Formula & Space group & System & Theory & Remark & Result & observed \\
\hline
BiS2Se2V & Pm, no. 6 & nanosheet, 1 layer thick & PBE+D3(BJ) & doubtful & density of states within about 0.2 eV of the Fermi level 0.270 states/eV per atom & - \\
CdCl8Li2Na4 & I4/mmm, no. 139 & - & LDA & doubtful: it includes the strain energy of another functional's geometry & energy of mixing from Na6CdCl8 and Li6CdCl8 in the Fm-3m structure 21.71 meV/atom & - \\
O5Ta2(001) surface & C2/m, no. 12 & 10.3 Å thick & PBEsol & - & ionization potential 6.16 eV & - \\
BaAg2SnSe4 & I222 & Cd substituting for Ag, 25% Cd & PBE & - & theoretical widest gap near the Fermi level 0.249 eV; theoretical gap between filled and empty levels 0.000 eV & undoped BaAg2SnSe4 (orthorhombic, I222): band gap 1.42 eV \\
BCo & - & (010)-oriented slab, thickness t ≈ 11 Å & rSCAN & - & work function 5.21 eV & - \\
CNTi2 & C2/m, no. 12 & - & PBEsol & - & lattice constant a 9.959 Å; lattice constant b 3.004 Å; lattice constant c 5.204 Å; β of the conventional cell 100.1 ° & - \\
FeCoNi & Imm2 & (010) surface, 8.7 Å film & LDA & doubtful & magnetic moment 1.58 μB/atom & - \\
Mg2Ag & - & (001) film, about 10 Å thick, with Cd for the outermost Mg & PBE+D4 & - & theoretical band gap 0.00 eV & - \\
MgZn3O4 & Amm2 & Ga substituting for Zn (site 2 of 2), 1 in 12 & PBE & - & lattice constant a 3.299 Å; lattice constant b 7.964 Å; lattice constant c 7.909 Å; mean distance from the doped site to its 4 nearest neighbours 1.910 Å; change in volume per atom 0.694 % & - \\
stishovite (O2Si) & - & (110) slab, 11.9 Å thick & HSE06@PBE & - & theoretical smallest direct gap 5.832 eV & bulk O2Si (P42/mnm): optical gap 8.75 eV (single crystal, 290 K, optical absorption threshold) \\
BiO2TeY & I4mm, no. 107 & - & MACE-MPA-0 (machine-learned potential) & - & volume 20.2 Å³/atom & - \\
InPb4Te5 & I4/mmm, no. 139 & - & PBEsol & - & lattice constant a 4.517 Å; lattice constant c 32.05 Å; density 8.033 g/cm³; mean distance to the nearest neighbour 3.178 Å; shortest distance between two atoms 3.141 Å & - \\
Si2Sr(110) surface & I4_1/amd, no. 141 & 4.6 Å thick & LDA & - & mean distance to the nearest neighbour 2.579 Å; distance between the film's outermost nuclei 3.318 Å; shortest distance between two atoms 2.283 Å & - \\
ordered Si0.5Ge0.25Sn0.25(11-20) surface & P3m1, no. 156 & 6.2 Å layer with hydrogen surface passivation & SevenNet-l3i5 (machine-learned potential) & - & surface energy relative to the bulk and H2 molecules 0.334 J/m² & - \\
IrMnSi(010) surface & Pnma, no. 62 & 7.7 Å thick & PBE & - & magnetic moment 1.24 μB/atom & - \\
Ga5As4Sb & Imm2 & - & PET-OMat-S (machine-learned potential) & without LO-TO splitting & highest zone-center phonon 249 cm-1 & - \\
CdZnSe2 & P3m1 & (11-20) surface, 4.1 Å film & HSE06@PBE & - & electron affinity 3.31 eV & - \\
Bi2PbSe4 & R-3m, no. 166 & nanosheet, 1 layer thick & rev-vdW-DF2 & - & electron effective mass 0.11 m_e & - \\
C4Nb2TaTi & P4mm, no. 99 & neutral V_{Ti}, calculated in a cell of 32 atoms & r2SCAN & - & density of states within about 0.4 eV of the Fermi level 0.268 states/eV per atom & - \\
Br6MgSn2(10-10) surface & P-31m, no. 162 & 18.2 Å thick & LDA & - & ionization potential 5.95 eV & - \\
GeN4Si2 & Cc, no. 9 & neutral V_{Ge}, calculated in a cell of 28 atoms & PBE & doubtful & largest spin moment on one atom 0.258 μB & - \\
CInTi2 MAX phase & - & Ag_{In}, doped with 25% silver & PBEsol & - & density of states within about 0.4 eV of the Fermi level 0.488 states/eV per atom & - \\
CdZnAl2Ga2O8 & Imm2 & - & PBEsol & - & energy of mixing from CdZnGa4O8 and CdZnAl4O8 in the F-43m structure 4.978 meV/atom & - \\
GaIn2P3 & I-4m2, no. 119 & Cd_{Ga}, (001) biaxial strain ε∥ = -1% (ordered-cell indexing), 1 of 5 sublattice sites & r2SCAN & doubtful: it includes the strain energy of another functional's geometry & substitution energy 1.41 eV & - \\
HfTiS2Se2 & - & sheet, under -1.6% of biaxial strain in its plane & LDA & - & theoretical gap between filled and empty levels 0.000 eV & - \\
PbSnTe2(110) surface & P4/mmm, no. 123 & 13.0 Å thick & RPBE & - & electron affinity 3.41 eV & - \\
Al4CoCu2Ir & Cmm2, no. 35 & Fe_{Co}, site fraction 1/4 & RPBE & - & density of states within about 0.4 eV of the Fermi level 0.134 states/eV per atom & - \\
monoclinic HfO2(001) surface & - & 10.5 Å thick & PBE & doubtful: the cells may differ in a second way, such as a distortion that only some of them made, so their differences needn't come from the stated change & mean distance to the nearest neighbour 2.008 Å; distance between the film's outermost nuclei 10.02 Å; shortest distance between two atoms 1.979 Å & - \\
orthorhombic SbZn(010) surface & Pbca, no. 61 & 3.9 Å thick & PBE & doubtful & theoretical band gap 0.93 eV & bulk SbZn (Pbca): band gap 0.5 eV \\
β-Mn2O7V2 & C2/m, no. 12 & Cu_{Mn}, site fraction 1/6 & PBE & not the ground state & theoretical widest gap near the Fermi level 0.368 eV; theoretical gap between filled and empty levels 0.000 eV & undoped Mn2O7V2 (beta, monoclinic thortveitite-like, C2/m): band gap 1.75 eV (powder, UV-vis diffuse reflectance) \\
ordered GaSe0.5S0.5 & - & neutral S_{Se} in a sheet, 32-atom cell, chemical potentials of the pure elements & PET-OMat-S (machine-learned potential) & - & formation energy -0.13 eV & - \\
NbSi6TaW & P2, no. 3 & Ga_{Si} (next to 1 Nb, 9 Si, 1 Ta and 3 W), site fraction 1/24 & PBEsol & - & lattice constant a 4.712 Å; lattice constant b 6.527 Å; lattice constant c 4.739 Å; mean distance from the doped site to its 14 nearest neighbours 2.827 Å; change in volume per atom 0.517 % & - \\